CoFe2O4 (Fd-3m): calculated and measured properties

Formation energy
- expt.: -1089 kJ/mol, or -1.612 eV/atom (formation enthalpy, 298 K, Kubaschewski's thermochemical tables)
- calculated, GGA-PBEsol: -1.177 eV/atom